Calculated properties

MgGeO3 in P2_1/m, monoclinic, (001) in-plane biaxial strain of +3.6%
functional: r²SCAN+D3(BJ)
lowest optical phonon at the zone centre (negative if imaginary): 87.72 cm⁻¹

Ag2ZnPbS4 in I-4, tetragonal, (001) in-plane biaxial strain of -1%
functional: r2SCAN
strain normal to the (001) plane: 1.516 %

BaMgAl in I4/mmm, -1% uniaxial strain along [110]
functional: PBEsol
density of states within about 0.2 eV of the Fermi level: 0.701 states/eV per atom
energy relative to the unstrained cell: 0.397 meV/atom
uniaxial stress, positive in tension: -0.432 GPa

CaMg2Al2Se6 in P1, triclinic
functional: optPBE-vdW
volume: 28.6 Å³ per atom

Ga4AlN4Sb in R3m, rhombohedral
functional: r2SCAN
volume: 14.3 Å³ per atom

Ba2MnZn2P2O2 in I4/mmm, tetragonal, in the Ba2MnZn2As2O2 lattice
functional: optB88-vdW
density of states within about 0.2 eV of the Fermi level: 0.340 states/eV per atom
spin polarisation near the Fermi level: -73.87 %
largest spin moment on one atom: 4.127 μB

BaAgBr6 in R-3m
functional: r2SCAN
volume: 31.7 Å³ per atom

Ta2IrAl3 in P63/mmc
functional: mBEEF
volume: 14.9 Å³ per atom

RbRhSe2 in R3m, rhombohedral
functional: PBEsol
mean electron mass: 0.31 electron masses

BaPtSnGe2 in I4mm, tetragonal
functional: PBEsol
density of states within about 0.2 eV of the Fermi level: 0.370 states/eV per atom
shear modulus (Hill average): 38.50 GPa
Young's modulus (Hill average): 99.89 GPa
elastic constant C11: 134.2 GPa
elastic constant C12: 54.78 GPa
elastic constant C13: 58.15 GPa

ordered Hg0.75Mg0.25S in P-43m, cubic
functional: optB86b-vdW
mean electron mass: 0.06 electron masses

MgCdHg2Te4 in P-42m
functional: r2SCAN
calculated band gap: 0.69 eV

CuAgCdSnSSe3 in P1, triclinic
functional: PET-OMAD-S (machine-learned potential)
shear modulus (Hill average): 16.41 GPa
Young's modulus (Hill average): 44.92 GPa
highest zone-centre vibration of the computed cell: 305.9 cm⁻¹
energy of mixing from Ag2CdSnSSe3 and Cu2CdSnSSe3 in the Cm structure: -1.396 meV/atom
Poisson's ratio (Hill average): 0.369
longitudinal speed of sound in a polycrystal: 3.734 km/s

In2AlAsSb2 in I-4m2, tetragonal, (001) in-plane biaxial strain of +4.5%
functional: PET-OMat-S (machine-learned potential)
volume: 33.3 Å³ per atom

NaC2S2 in C2/m, monoclinic
functional: r2SCAN
lowest optical phonon at the zone centre (negative if imaginary): 63.16 cm⁻¹
mean electronic relative permittivity: 4.322
long-wavelength refractive index (mean over directions): 2.079

CaSn2Se3 in P-3m1, trigonal
functional: PBEsol
elastic constant C33: 82.32 GPa
elastic constant C44: 46.18 GPa
Poisson's ratio (Hill average): 0.264
longitudinal speed of sound in a polycrystal: 4.193 km/s
transverse speed of sound in a polycrystal: 2.375 km/s
elastic Debye temperature: 264.0 K

KLiCdO2 in P3m1, trigonal
functional: PBEsol
energy of formation: -1.36 eV per atom

TiTaCu in P4/nmm, tetragonal, at 6 GPa
functional: r2SCAN
change in volume: -3.485 %

LaSiAl3 in I4mm, tetragonal
functional: PBEsol
density of states within about 0.2 eV of the Fermi level: 0.425 states/eV per atom
shear modulus (Hill average): 31.00 GPa
Young's modulus (Hill average): 82.45 GPa
elastic constant C11: 107.7 GPa
elastic constant C12: 66.88 GPa
elastic constant C13: 60.60 GPa

Sc3Ru2Cd in P4/mmm, tetragonal
functional: SG4
remark: without LO-TO splitting
top optical phonon: 309 cm⁻¹

GaN in R3m, rhombohedral
functional: r²SCAN+D3(BJ)
energy of formation: -0.70 eV per atom
measured: GaN (P63mc): formation enthalpy = -100 kJ/mol

AlB2-type ZrB2, under +4.5% shear between [0001] and [1-100]
functional: PBEsol
lowest optical phonon at the zone centre (negative if imaginary): 424.1 cm⁻¹
electron-phonon coupling constant λ: 0.116
electrons' mean free path at 300 K: 49.12 nm

AgAu2PS4 in I-42m, tetragonal
functional: PET-OMat-S+D3(BJ) (machine-learned potential)
remark: without LO-TO splitting
top optical phonon: 444 cm⁻¹

GeZr2C3 in P3m1, trigonal
functional: PBEsol
hole mass (harmonic mean over directions): 1.300 m_e
shear modulus (Hill average): 44.82 GPa
Young's modulus (Hill average): 122.4 GPa
elastic constant C11: 233.7 GPa
elastic constant C12: 101.0 GPa